crystal  space group  case  experimental value  theory  remark  result
HgZn$_{2}$Te$_{3}$ (mercury zinc telluride)  Cm  -  -  hybrid DFT (HSE06)  -  calculated largest gap near E$_{F}$ 1.290 eV; calculated E$_{LUMO}$ − E$_{HOMO}$ 1.290 eV
GeSb2Te4  R3m  Fe substituting for Ge, 1 in 4  -  hybrid DFT (HSE06)  -  calculated largest gap near E$_{F}$ 0.300 eV; calculated E$_{LUMO}$ − E$_{HOMO}$ 0.300 eV
Y$_{3}$InO$_{6}$ (yttrium indium oxide)  R-3  titanium at the yttrium position, 1 in 12  Y1.5In0.5O3 (alloy, Ia-3): band gap = 4.7 eV (film, UV-vis transmission)  hybrid DFT (HSE06)  -  calculated largest gap near E$_{F}$ 2.772 eV; calculated E$_{LUMO}$ − E$_{HOMO}$ 2.423 eV; total spin moment per cell 1 μ_B; maximum atom-resolved spin moment 0.758 μ_B
KYRuH6  F-43m  -  -  DD-RSH-CAM  -  calculated largest gap near E$_{F}$ 4.757 eV; calculated E$_{LUMO}$ − E$_{HOMO}$ 4.757 eV
RbMg$_{4}$Sb$_{3}$ (rubidium magnesium antimonide)  P4/mmm  -  -  hybrid DFT (HSE06)  -  calculated largest gap near E$_{F}$ 1.237 eV; calculated E$_{LUMO}$ − E$_{HOMO}$ 1.237 eV
Sr$_{2}$SnO$_{4}$ (distrontium stannate)  P4$_{2}$/ncm  zinc at the tin position, 1 in 4  undoped Sr2SnO4 (Cmce): optical gap = 4.6 eV (roughly, at an unstated temperature, by optical absorption)  SCAN0  -  calculated largest gap near E$_{F}$ 2.611 eV; calculated E$_{LUMO}$ − E$_{HOMO}$ 0.000 eV; total spin moment per cell 1.999 μ_B; maximum atom-resolved spin moment 0.550 μ_B
K$_{3}$WO$_{3}$F$_{3}$  R3  chlorine at the oxygen position, 1 in 9  undoped K3WO3F3 (phase not stated): band gap = 4.3 eV (single crystal, inter-band transition energy)  r2SCAN+D3(BJ)  -  calculated largest gap near E$_{F}$ 3.469 eV; calculated E$_{LUMO}$ − E$_{HOMO}$ 1.385 eV
davemaoite (monocalcium silicate)  Pm-3m  -  -  DD-RSH-CAM  -  calculated largest gap near E$_{F}$ 7.635 eV; calculated E$_{LUMO}$ − E$_{HOMO}$ 7.635 eV
Pb$_{2}$HgS$_{2}$I$_{2}$  C2/m  -  -  HSEsol  -  calculated largest gap near E$_{F}$ 2.772 eV; calculated E$_{LUMO}$ − E$_{HOMO}$ 2.772 eV
YBiO$_{2}$I$_{2}$  -  selenium at the iodine position (next to 1 Bi, 4 I, 4 O and 4 Y) in a sheet, 1 in 8  -  WC  -  calculated largest gap near E$_{F}$ 1.728 eV; calculated E$_{LUMO}$ − E$_{HOMO}$ 0.000 eV
LiScTi$_{2}$O$_{6}$ (lithium scandium titanium oxide)  R3  neutral lithium vacancy defect, 40-atom cell  -  hybrid DFT (HSE06)  -  calculated largest gap near E$_{F}$ 4.325 eV; calculated E$_{LUMO}$ − E$_{HOMO}$ 0.000 eV; total spin moment per cell 1 μ_B; maximum atom-resolved spin moment 0.174 μ_B
CdHg$_{2}$Se$_{2}$Te  Cm  bromine at the tellurium position, 1 in 6  -  hybrid DFT (HSE06)  -  calculated largest gap near E$_{F}$ 0.364 eV; calculated E$_{LUMO}$ − E$_{HOMO}$ 0.000 eV
Ag5PO4Te  P4/nmm  Si substituting for P, 1 in 4  -  hybrid DFT (HSE06)  -  calculated largest gap near E$_{F}$ 1.328 eV; calculated E$_{LUMO}$ − E$_{HOMO}$ 0.000 eV
InP (indium monophosphide)  -  arsenic at the indium position, 1 in 16  undoped InP (cubic (-43m), F-43m): band gap = 1.35 eV  hybrid DFT (HSE06)  -  calculated largest gap near E$_{F}$ 0.943 eV; calculated E$_{LUMO}$ − E$_{HOMO}$ 0.943 eV
Rb2Mn3S4  C2/m  -  -  r2SCANh  not the ground state  calculated largest gap near E$_{F}$ 2.066 eV; calculated E$_{LUMO}$ − E$_{HOMO}$ 2.066 eV; maximum atom-resolved spin moment 4.423 μ_B
Y$_{3}$Sc$_{2}$InN$_{6}$ (yttrium scandium indium nitride)  P2/m  neutral indium antisite on the scandium site, 24-atom cell  -  DFT (LDA)  -  calculated largest gap near E$_{F}$ 0.738 eV; calculated E$_{LUMO}$ − E$_{HOMO}$ 0.738 eV